Task: estimate the DFT-r2SCAN result for Ba12Pd23B in P3m1.
Answer: formation energy -0.61 eV/atom

Task: estimate the RPA on RPBE's orbitals, for r2SCAN's lowest face result for Al<sub>2</sub>CuCo in Cmme.
Answer: surface energy by the RPA 1.76 J/m²

Q: What does r2SCAN+U give for W<sub>4</sub>Mn<sub>2</sub>K<sub>3</sub>Cs<sub>9</sub>O<sub>24</sub> in P-3m1 (remark: the magnetic order is undecided)?
A: The largest atomic moment is 0.81 μB, the magnetisation is 0.03 T and the lead of parallel spins over the best other order is 0.0 meV per magnetic atom.

Task: estimate the DFT-r2SCAN result for Zr<sub>5</sub>Y<sub>2</sub>O<sub>13</sub> in P1.
Answer: bulk modulus 199 GPa

Task: estimate the r2SCAN+rVV10 result for Nb4In2SnB2 in P-6m2.
Answer: net magnetic moment 0.00 μB/atom

Task: estimate the DFT-r2SCAN result for Al<sub>7</sub>LiO<sub>2</sub>N<sub>6</sub> in Pbam.
Answer: density 3.14 g/cm³, energy above competing phases 9 meV/atom and cohesive energy 5.78 eV/atom

Task: estimate the DFT-r2SCAN result for PdRuCo in R-3m.
Answer: volume 13.2 Å³/atom

Q: What does HSE06+D3 give for W4(AsN2)(N3)23 in P1?
A: The calculated band gap is 1.97 eV.

Task: estimate the DFT-r2SCAN result for TlTa12S8 in C2.
Answer: bulk modulus 54 GPa

Task: estimate the DFT-r2SCAN result for Ce<sub>2</sub>Sr<sub>6</sub>O<sub>9</sub> in Cmcm (remark: the magnetic order is undecided).
Answer: largest atomic moment 0.91 μB, magnetisation 0.08 T and lead of parallel spins over the best other order 0.0 meV per magnetic atom

Task: estimate the r2SCAN+rVV10 result for NiCo<sub>6</sub>FeTh<sub>8</sub>Sb<sub>8</sub> in F-43m (remark: the magnetic order is undecided).
Answer: net magnetic moment 0.00 μB/atom

Task: estimate the DFT-r2SCAN result for Mo<sub>3</sub>ZrO<sub>8</sub> in P3m1.
Answer: bulk modulus 198 GPa

Task: estimate the DFT-PBEsol result for VPaO<sub>5</sub> in Pbcm.
Answer: net magnetic moment 0.00 μB/atom

Task: estimate the r2SCANh result for MgMoN2 in P-6m2.
Answer: volume 9.7 Å³/atom
In experiments on MgMoN2 (P63/mmc), the volume is 9.68 Å³/atom (298 K, diffraction).

Q: What does DFT-r2SCAN give for SnMn in P6/mmm?
A: The largest atomic moment is 3.54 μB, the magnetisation is 0.00 T, the size of the spin polarisation at Fermi level is 0.00 % and the lead of parallel spins over the best other order is -45 meV per magnetic atom.

Q: What does DFT-r2SCAN give for GdHf7HO15 in P1?
A: The bulk modulus is 199 GPa.

Task: estimate the DFT-r2SCAN result for PbSc<sub>2</sub>C in P6<sub>3</sub>/mmc.
Answer: formation energy -0.75 eV/atom

Q: What does DFT-r2SCAN give for hexagonal-diamond Ge in P6<sub>3</sub>/mmc?
A: The density is 5.28 g/cm³, the energy above competing phases is 16 meV/atom and the cohesive energy is 3.86 eV/atom.
Experiment gives Ge (Fd-3m) a cohesive energy of 372 kJ/mol (bulk heat of sublimation). Experiment gives Ge (fcc, Fd-3m) a density of 5.32 g/cm³ (293 K).

Q: What does r2SCAN+rVV10 give for the OsTeS(2 2 1) surface in P2<sub>1</sub>3 (remark: may be polar)?
A: The surface energy is 1.60 J/m2.

Q: What does DFT-r2SCAN give for Li<sub>15</sub>NaO<sub>8</sub> in R3m?
A: The density is 2.09 g/cm³ and the cohesive energy is 3.89 eV/atom.

Task: estimate the r2SCAN+rVV10 result for WVNaRb<sub>4</sub>O<sub>4</sub>F<sub>8</sub> in Cm.
Answer: density 4.65 g/cm³, energy above competing phases -9 meV/atom and cohesive energy 4.86 eV/atom

Task: estimate the r2SCAN+rVV10 result for Er<sub>4</sub>SbAs<sub>3</sub> in Pm-3m.
Answer: volume 24.8 Å³/atom

Task: estimate the DFT-r2SCAN result for Mg<sub>3</sub>S<sub>3</sub>Cl<sub>4</sub> in Cm.
Answer: density 2.24 g/cm³, energy above competing phases 109 meV/atom and cohesive energy 3.44 eV/atom

Task: estimate the DFT-r2SCAN result for Al<sub>3</sub>InP<sub>4</sub> in P-43m.
Answer: volume 21.7 Å³/atom

Task: estimate the r2SCAN+rVV10 result for Ir<sub>7</sub>RuCs<sub>2</sub>Te<sub>16</sub> in Pm.
Answer: formation energy -0.44 eV/atom

Q: What does DFT-PBEsol give for SrGeO<sub>3</sub> in Ia-3?
A: The shear modulus is 57 GPa and the Young's modulus is 147 GPa.

Task: estimate the DFT-r2SCAN result for SnNi<sub>11</sub>Zr<sub>36</sub>N<sub>12</sub> in Pmm2.
Answer: formation energy -1.04 eV/atom

Q: What does DFT-r2SCAN give for GaNH<sub>2</sub>F<sub>2</sub> in Cc?
A: The hole self-trapping energy is 1.66 eV and the depth of the self-trapped hole's level is 4.47 eV.

Q: What does DFT-HSE06 give for WZn<sub>3</sub>N<sub>4</sub> in P6<sub>3</sub>mc?
A: The calculated band gap is 3.93 eV.
Experimentally, WZn3N4 (Pmn21) has a band gap of 4.0 eV (powder, diffuse reflectance).

Q: What does DFT-r2SCAN give for Re<sub>4</sub>VB<sub>3</sub> in I4/mcm?
A: The density is 15.83 g/cm³, the energy above competing phases is 137 meV/atom, the cohesive energy is 6.98 eV/atom and the states at Fermi level is 0.54 per eV per atom.

Task: estimate the the study of doping limits (r2SCAN, against HSE06's band edges) result for KScO2 in P63/mmc.
Answer: p-type doping limit above the valence-band top 0.43 eV and n-type doping limit below the conduction-band bottom 1.51 eV

Task: estimate the DFT-r2SCAN result for Al<sub>2</sub>MgGeO<sub>6</sub> in R3.
Answer: formation energy -2.80 eV/atom